Simulation summary

Task: estimate the mBJ result for Y4GaN5 in Immm.
Answer: calculated band-gap energy 1.59 eV

Q: What does DFT-PBEsol give for Au₅In in P6̄2m, No. 189?
A: The calculated band-gap energy is 0.00 eV.

Q: What does DFT-HSE06 give for Mg₂Si (magnesium silicide) in Fm3̄m, No. 225 (-1% biaxial strain in the (111) plane)?
A: The calculated band-gap energy is 0.55 eV.
In experiments on unstrained Mg2Si (Fm-3m), the band gap is 0.77 eV (extrapolated to 0 K).

Task: estimate the DFT-r2SCAN result for TaIrCo in P6₃/mmc, No. 194.
Answer: calculated band-gap energy 0.00 eV

Task: estimate the AM05 result for Ca2PdAu in Fm-3m (+1% biaxial strain in the (110) plane).
Answer: calculated band-gap energy 0.00 eV

Q: What does DFT (LDA) give for Ba2SrCaSe4 in Cmmm?
A: The calculated band-gap energy is 1.72 eV.

Q: What does WC give for HfTaGe₄ in C2/m, No. 12?
A: The calculated band-gap energy is 0.00 eV.

Q: What does DFT-HSE06 give for Ca₂Hf₃O₈ in C2/m, No. 12?
A: The calculated band-gap energy is 5.82 eV.

Task: estimate the HISS result for ordered WS₁.₅Te₀.₅ in Imm2, No. 44.
Answer: calculated band-gap energy 0.63 eV

Task: estimate the RS-DDH result for La₂Zr₂O₇ (lanthanum zirconate) in C2/m, No. 12.
Answer: calculated band-gap energy 6.44 eV

Task: estimate the B1WC result for Zr₃S₂Se₄ in R3, No. 146 (at 1 GPa).
Answer: calculated band-gap energy 1.18 eV

Q: What does LDA+SOC give for Zn₃BiClI₂ in Pm, No. 6?
A: The calculated band-gap energy is 0.00 eV.

Q: What does DD-RSH-CAM give for NaICl₂ in C2/c, No. 15?
A: The calculated band-gap energy is 4.16 eV.

Q: What does DFT-PBEsol give for ordered Sn₀.₁Si₀.₇Ge₀.₂ in Cm, No. 8?
A: The calculated band-gap energy is 0.16 eV.

Q: What does v2-sregTM give for Zr₃S₄Te₂ in P3m1, No. 156?
A: The calculated band-gap energy is 0.00 eV.

Q: What does DSH give for Cd5S4Te in I-4?
A: The calculated band-gap energy is 2.27 eV.
Experiment gives CdS0.8Te0.2 (alloy) an optical gap of 2.0 eV (film, direct allowed transition, Tauc plot).

Task: estimate the DFT-HSE06 result for RbCsPtF₆ in P312, No. 149.
Answer: calculated band-gap energy 4.99 eV

Q: What does DFT-HSE06 give for LaYPdZn in Amm2, No. 38?
A: The calculated band-gap energy is 0.00 eV.

Task: estimate the DFT-HSE06 result for BaS3 in Aea2 (+2.4% uniaxial strain along [010]).
Answer: calculated band-gap energy 2.20 eV
As measured, BaS3 (P-421m) has a band gap of 2.51 eV (nanostructure, diffuse reflectance).

Q: What does DFT-r2SCAN give for PtNiCoAl₃ in P4mm, No. 99?
A: The calculated band-gap energy is 0.00 eV.

Task: estimate the r²SCAN-L result for PtIrSi in P4/nmm, No. 129.
Answer: calculated band-gap energy 0.00 eV

Q: What does DFT-r2SCAN give for Ti₃AlN in P4/mbm, No. 127?
A: The calculated band-gap energy is 0.00 eV.

Task: estimate the PBE0 result for anti-K2NiF4-type Ca₄Bi₂O (+4.5% shear strain between [001] and [110]).
Answer: calculated band-gap energy 2.01 eV

Q: What does BLYP give for Zr2NiSi in P21/m?
A: The calculated band-gap energy is 0.00 eV.

Task: estimate the DFT-HSE06 result for β-beryllia (+1.2% biaxial strain in the (100) plane).
Answer: calculated band-gap energy 8.88 eV
As measured, unstrained BeO (P63mc) has a band gap of 10.5 eV.

Q: What does DFT (LDA) give for LiLa₂AuO₂Se₂ in P4̄m2, No. 115 (+1.6% biaxial strain in the (001) plane)?
A: The calculated band-gap energy is 1.22 eV.

Q: What does DFT-HSE06 give for YAsV₂O₈ in I4̄m2, No. 119?
A: The calculated band-gap energy is 3.93 eV.

Task: estimate the DFT-HSE06 result for RbLi₂BiBr₃Cl₃ in P1, No. 1.
Answer: calculated band-gap energy 4.47 eV

Task: estimate the DFT-HSE06 result for wurtz-stannite ZnAg₂SiS₄.
Answer: calculated band-gap energy 2.58 eV
When ZnAg2SiS4 (Pc) is measured, the optical gap is 3.28 eV.

Task: estimate the DD-r²SCANH result for CaZrCl₆ in Fm3̄m, No. 225.
Answer: calculated band-gap energy 6.59 eV

Task: estimate the DFT-HSE06 result for LaZn₅P in P4/mmm, No. 123 (on the lattice of LaPd5P).
Answer: calculated band-gap energy 0.00 eV

Task: estimate the PBEsol0 result for K₆O₂S in P3̄1m, No. 162.
Answer: calculated band-gap energy 2.76 eV